Computed values

When LaBiSc2O6 (space group Imm2) is calculated with r2SCAN meta-GGA (remark: without LO-TO splitting), the highest phonon wavenumber at q = 0 (without LO–TO splitting) is 684 cm-1.

When LiInTe2 (lithium indium telluride) (space group P-3m1) (+1.5% strain along [11-20], no Poisson relaxation) is calculated with r2SCAN meta-GGA (remark: without LO-TO splitting), the highest phonon wavenumber at q = 0 (without LO–TO splitting) is 232 cm-1.

We ran PET-OMAD-S (machine-learned potential) on WPt2 (space group Immm) (-2.25% uniaxial strain along [100]) (remark: without LO-TO splitting) and found that its highest phonon wavenumber at q = 0 (without LO–TO splitting) is 187 cm-1.

When AlGa3N2Sb2 (space group P3m1) is calculated with HSE06 hybrid DFT (remark: without LO-TO splitting), the highest phonon wavenumber at q = 0 (without LO–TO splitting) is 684 cm-1.

When Al4P3As (space group P-4m2) is calculated with r2SCAN meta-GGA (remark: without LO-TO splitting), the highest phonon wavenumber at q = 0 (without LO–TO splitting) is 470 cm-1.

When Ba2MgSeO6 (space group Fm-3m) is calculated with MACE-MPA-0+D3(BJ) (machine-learned potential) (remark: without LO-TO splitting), the highest phonon wavenumber at q = 0 (without LO–TO splitting) is 632 cm-1.

We ran GGA-PBEsol on In4Al2NSbAs4 (space group Pm) (+1.5% [100] uniaxial strain) (remark: without LO-TO splitting) and found that its highest phonon wavenumber at q = 0 (without LO–TO splitting) is 484 cm-1.

We ran PET-OMAD-S (machine-learned potential) on TaMoPd2 (space group Cmmm) (remark: without LO-TO splitting) and found that its highest phonon wavenumber at q = 0 (without LO–TO splitting) is 212 cm-1.

When VMoN (space group P4/nmm) (fixed NbMoN cell) is calculated with HSE06 hybrid DFT (remark: without LO-TO splitting), the highest phonon wavenumber at q = 0 (without LO–TO splitting) is 583 cm-1.

When Al2SiTe (space group I-42d) is calculated with GGA-PBEsol (remark: without LO-TO splitting), the highest phonon wavenumber at q = 0 (without LO–TO splitting) is 464 cm-1.

When Zn3PtSn8 (space group Pm-3m) is calculated with GGA-PBEsol (remark: without LO-TO splitting), the highest phonon wavenumber at q = 0 (without LO–TO splitting) is 152 cm-1.

When MgHg3S2Te2 (space group R3m) (ε_biax = +1% in the (0001) plane) is calculated with GGA-PBEsol (remark: without LO-TO splitting), the highest phonon wavenumber at q = 0 (without LO–TO splitting) is 271 cm-1.

In experiments on unstrained HgSe (F-43m), the highest zone-centre phonon is 132 cm⁻¹ (far-infrared reflectivity). We ran GGA-PBEsol on HgSe (mercury selenide) (space group P3221) (-1.5% [1-100] uniaxial strain) (remark: without LO-TO splitting) and found that its highest phonon wavenumber at q = 0 (without LO–TO splitting) is 211 cm-1.

When Cs4Au2SbP (space group Amm2) is calculated with GGA-PBEsol (remark: without LO-TO splitting), the highest phonon wavenumber at q = 0 (without LO–TO splitting) is 307 cm-1.

We ran r²SCAN+rVV10 on TlF (thallium fluoride) (space group P4/nmm) (under an applied pressure of 0.5 GPa) (remark: without LO-TO splitting) and found that its highest phonon wavenumber at q = 0 (without LO–TO splitting) is 233 cm-1.

When Ca2CoZnO2Se2 (space group P3m1) is calculated with GGA-PBEsol (remark: not the ground state; without LO-TO splitting), the highest phonon wavenumber at q = 0 (without LO–TO splitting) is 612 cm-1.

When unstrained BaO (Fm-3m) is measured, the highest zone-centre phonon is 146 cm⁻¹ (infrared TO mode). We ran rigid-ion Morse (force field) on B8 barium oxide (ε_biax = -1% in the (10-10) plane) (remark: without LO-TO splitting) and found that its highest phonon wavenumber at q = 0 (without LO–TO splitting) is 472 cm-1.

We ran SevenNet-0 (machine-learned potential) on CaIn2O4 (calcium indate) (space group Fd-3m) (ε_biax = -2.4% in the (001) plane) (remark: without LO-TO splitting) and found that its highest phonon wavenumber at q = 0 (without LO–TO splitting) is 561 cm-1.

When LaCuO3 (space group R-3c) (-1.5% biaxial strain in (10-10), no Poisson relaxation) is calculated with r2SCAN meta-GGA (remark: without LO-TO splitting), the highest phonon wavenumber at q = 0 (without LO–TO splitting) is 633 cm-1.

We ran r2SCAN meta-GGA on Ba2AuO2Cl (space group R-3m) (-1% biaxial strain in the (11-20) plane) (remark: without LO-TO splitting) and found that its highest phonon wavenumber at q = 0 (without LO–TO splitting) is 591 cm-1.

We ran GGA-PBEsol on ScIn2N3 (space group Immm) (remark: without LO-TO splitting) and found that its highest phonon wavenumber at q = 0 (without LO–TO splitting) is 519 cm-1.

When SrMgAg2In2 (space group P-3m1) ([1-100], [0001] shear strain component = +3%) is calculated with PET-MAD-S 1.6 (machine-learned potential) (remark: without LO-TO splitting), the highest phonon wavenumber at q = 0 (without LO–TO splitting) is 184 cm-1.

When B8 aluminum phosphide (under an applied pressure of 4 GPa) is calculated with HSE12s (remark: without LO-TO splitting), the highest phonon wavenumber at q = 0 (without LO–TO splitting) is 483 cm-1.

We ran AM05 on Heusler CrFe2Ga (remark: without LO-TO splitting) and found that its highest phonon wavenumber at q = 0 (without LO–TO splitting) is 291 cm-1.